Simulation summary

DFT (r2SCAN) predicts that Sn2GeSiO8 (space group #47) (+1% equibiaxial strain in (100)) has a longest distance from Si to its first shell of neighbours of 1.965 Å and a strain normal to the (100) plane of -0.664 %.
DFT-PBE gives CuInAl (space group #38) (+1.5% [100] uniaxial strain) a density of states within about 0.4 eV of the Fermi level of 0.346 states/eV per atom, an energy relative to the unstrained cell of 1.061 meV/atom and a uniaxial stress, positive in tension of 1.171 GPa.
DFT-PBEsol predicts that costibite cobalt antimony sulfide (space group #31) has a longest distance from S to its first shell of neighbours of 2.549 Å.
DFT-PBE gives CoCu2Al3 (space group #42) a volume of 14.0 Å³/atom.
DFT (LDA) gives MnFeSb (space group #189) (at the lattice parameters of MnFeAs) a magnetic moment of 1.37 μB/atom.
SCAN predicts that NbW2Mo (space group C2/m) (C2/m order with 67% unlike pairs) (remark: doubtful: it includes the strain energy of another functional's geometry) has an energy relative to the P2/m order of -0.046 meV/atom.
DFT-PBEsol predicts that KBMo2O8 (space group #164) (pressure: 1.5 GPa) (remark: without LO-TO splitting) has a highest zone-center phonon of 1022 cm-1.
PET-OMat-S (machine-learned potential) gives Hf3Ag (space group #221) a lowest optical phonon at the zone centre (negative if imaginary) of 83.46 cm⁻¹.
DFT-PBEsol predicts that BaLaCd10 (space group Pmmm) has a volume of 24.9 Å³/atom.
DFT (r2SCAN) predicts that ordered TiGa0.5Al0.5 (space group #65) (+1.5% equibiaxial strain in (100)) has a density of states within about 0.2 eV of the Fermi level of 0.720 states/eV per atom and a mean Fermi velocity of 3.701 10⁵ m/s.
HSEsol predicts that orthorhombic-I ZrO2 (space group Pbca) (on the lattice of TiO2) has a theoretical smallest direct gap of 4.964 eV. Measurements on unstrained ZrO2 (monoclinic, P21/c) find a smallest direct gap of 5.3 eV (electron energy loss spectroscopy).
DFT (LDA) gives a 2D sheet of CrPSe4 (in-plane ε_xx = ε_yy = +6%) an ionization potential of 5.54 eV.
DFT-PBE gives A15 trimolybdenum silicide (-3% equibiaxial strain in (110)) an energy relative to the unstrained cell of 39.31 meV/atom and a mean in-plane stress, positive in tension of -14.73 GPa.
HSE06@PBE gives BeBrCl (space group #55) (-2% [001] uniaxial strain) a theoretical smallest direct gap of 7.151 eV.
DFT-PBEsol gives KLaTi2O6 (space group #123) (-2.4% equibiaxial strain in (001)) a strain normal to the (001) plane of 1.919 %.
WC predicts that matlockite-type SrFCl has an electron effective mass of 0.55 m_e.